| crystal | space group | case | theory | volume [Å³/atom] | measured |
|---|---|---|---|---|---|
| Fe₂(S₂)(SO₄)₂·22H₂O | P1̄ | - | r2SCAN+rVV10 | 8.6 | - |
| ScTi₃N₅ | Cmcm | - | DFT (r2SCAN) | 10.2 | - |
| CrCoNiCuH₄ | Cm | - | DFT (r2SCAN) | 6.9 | - |
| YV₅Co₃ | Pmma | - | DFT (r2SCAN) | 14.3 | - |
| ReTeS | F4̄3m | - | r2SCAN+rVV10 | 21.3 | volume 21.19 Å³/atom (diffraction) |
| MgGaAl2ZrN5 | R3m | - | DFT (r2SCAN) | 11.2 | - |
| Mo₂Re₂H₃ | P3m1 | - | DFT (r2SCAN) | 9.7 | - |
| In₃O₄ | P3̄ | - | DFT (r2SCAN) | 13.5 | - |
| TiSnO₂ | P2₁ | - | r2SCAN+U+rVV10 | 16.4 | - |
| Sr₂Pd₂O₅ | P2₁/c | - | DFT (r2SCAN) | 13.6 | - |
| V₃Si₂O₈ | Pc | - | r2SCAN+U | 10.1 | - |
| Zn3HfO5 | Pca21 | - | DFT (r2SCAN) | 11.5 | - |
| Na₂TiO₂S | Cmcm | - | r2SCAN+rVV10 | 16.4 | - |
| Ni₂GeTe₅ | P2₁/m | - | r2SCAN+rVV10 | 23.6 | - |
| Y₁₆O₂₁(O₂)₃ | R3 | treated as non-magnetic | DFT (r2SCAN) | 14.4 | - |
| copper metasilicate | Pmma | - | r2SCAN+U | 11.6 | CuSiO3 (R-3): volume 15.50 Å³/atom (diffraction) |
| AuGeSe₃ | C2/m | - | r2SCAN+rVV10 | 25.4 | - |
| Li₂CrO₃ | Fddd | - | r2SCAN+U | 8.3 | - |
| rock-salt yttrium arsenide | - | - | DFT (r2SCAN) | 24.7 | volume 24.21 Å³/atom (diffraction) |
| MoCoP₄ | P2₁ | treated as non-magnetic | r2SCAN+rVV10 | 13.9 | - |
| FrDy₂AlO₅ | P2₁/c | - | DFT (r2SCAN) | 17.5 | - |
| In13P11S3 | P3 | - | r2SCAN+rVV10 | 25.8 | - |
| YCrNbO₇ | P1̄ | - | r2SCAN+rVV10 | 14.3 | - |
| GdPtSb | F-43m | - | DFT (r2SCAN) | 24.3 | - |
| Cu₉GeV₃Se₁₂ | Cmm2 | - | DFT (r2SCAN) | 21.7 | - |
| CuSnO3 | P21 | - | r2SCAN+rVV10 | 11.2 | - |
| K₅SiN₃ | P4̄m2 | - | DFT (r2SCAN) | 44.9 | - |
| IrZn₄C₃ | P3̄ | - | DFT (r2SCAN) | 12.3 | - |
| Y₂CoSe₂F₄ | Pm | - | r2SCAN+rVV10 | 15.7 | - |
| Sr₂Sc₂O₅ | P2₁/c | - | DFT (r2SCAN) | 14.1 | - |
| ordered Hf₀.₅Ti₀.₅Mn₂ | F4̄3m | - | DFT (PBEsol) | 12.9 | - |
| Y3Fe5O12 | Ia-3d | - | r2SCAN+U | 11.9 | volume 11.79 Å³/atom (diffraction) |